PbO (No. 44), biaxially strained by -0.8% in the (001) plane
functional: PBEsol
cell volume per atom: 19.2 Å3/atom
measured: unstrained PbO (P4/nmm): volume 19.63 Å³/atom (78 K, diffraction)

GaAlP2 (Cm)
functional: HSE06
cell volume per atom: 20.5 Å3/atom

Ru$_2$Si (No. 225), at p = 12 GPa
functional: HSE06
cell volume per atom: 13.7 Å3/atom

Bi$_2$OS$_2$ (No. 129), biaxially strained by +1% in the (001) plane
functional: rVV10
cell volume per atom: 23.0 Å3/atom

Cs2LaLuS4 (P-3m1)
functional: PET-MAD-S 1.6+D3(BJ) (machine-learned potential)
cell volume per atom: 29.5 Å3/atom

SrZrPd$_2$ (No. 123)
functional: PBEsol
cell volume per atom: 21.4 Å3/atom

InAl$_5$N$_4$As$_2$ (No. 146)
functional: PET-OMat-S (machine-learned potential)
cell volume per atom: 16.2 Å3/atom

CdIn2TeSSe2 (P1, triclinic)
functional: PET-OMAD-S (machine-learned potential)
cell volume per atom: 29.1 Å3/atom

Y$_2$Au$_2$In (No. 65)
functional: rev-vdW-DF2
cell volume per atom: 23.3 Å3/atom

XeF2 (I4/mmm)
functional: LDA
cell volume per atom: 18.3 Å3/atom

Zr$_2$NbN (No. 194)
functional: PBEsol
cell volume per atom: 16.4 Å3/atom

strontium palladium copper germanide (SrPdCuGe2) (I-4m2)
functional: PBEsol
cell volume per atom: 18.8 Å3/atom

Mg2Sn4Se5Te (P3m1)
functional: r²SCAN
cell volume per atom: 26.2 Å3/atom

CsHO (No. 36)
functional: SevenNet-0 (machine-learned potential)
cell volume per atom: 19.2 Å3/atom

PbSn$_2$Se$_2$Te (No. 156)
functional: r²SCAN
cell volume per atom: 29.6 Å3/atom

Zr$_2$N (No. 141), biaxially strained by +4.5% in the (001) plane
functional: LDA
cell volume per atom: 16.5 Å3/atom

MnPdPt$_2$O$_6$ (No. 65)
functional: r²SCAN
remark: not the ground state
cell volume per atom: 11.3 Å3/atom

Sn3Pb3Si2 (P3m1)
functional: MACE-MPA-0 (machine-learned potential)
cell volume per atom: 33.9 Å3/atom

TeSe$_2$ (No. 5)
functional: optPBE-vdW
cell volume per atom: 30.0 Å3/atom

Li3SeH (Pm-3m)
functional: PET-OMAD-S (machine-learned potential)
cell volume per atom: 11.9 Å3/atom

AgTaWMo (No. 47)
functional: HSE06
cell volume per atom: 16.5 Å3/atom

TaWMoRh (No. 99)
functional: optB88-vdW
cell volume per atom: 16.1 Å3/atom

Pd$_6$AgAu$_3$Sn$_2$ (No. 8)
functional: HSE06
cell volume per atom: 16.6 Å3/atom

MgBe$_2$N$_2$ (No. 164)
functional: PBEsol
cell volume per atom: 7.6 Å3/atom
measured: volume 7.70 Å³/atom (diffraction)

Sn3Ge5 (Cm), +3% biaxial strain in the (001) plane
functional: r²SCAN
cell volume per atom: 28.4 Å3/atom

SrCo$_2$O$_3$ (No. 65)
functional: PBEsol
cell volume per atom: 12.6 Å3/atom

CaSnPbTe$_3$ (No. 44)
functional: PBEsol
remark: doubtful: it relaxed to a cell whose proportions differ from the given one's by over 8%
cell volume per atom: 32.2 Å3/atom

TaNb2Mo3 (Cmmm)
functional: r2SCAN+SOC
cell volume per atom: 16.7 Å3/atom

CrSi2 (Fddd), +3% biaxial strain in the (001) plane
functional: r2SCAN+rVV10
cell volume per atom: 11.9 Å3/atom
measured: unstrained CrSi2 (P6422): volume 12.02 Å³/atom (diffraction)

Ba$_4$SSe$_3$ (No. 65)
functional: PBEsol
cell volume per atom: 34.2 Å3/atom

YIr$_2$Al$_3$ (No. 191)
functional: PBEsol
cell volume per atom: 16.9 Å3/atom

Ag3NbSe4 (P-43m)
functional: PET-OMat-S (machine-learned potential)
cell volume per atom: 30.4 Å3/atom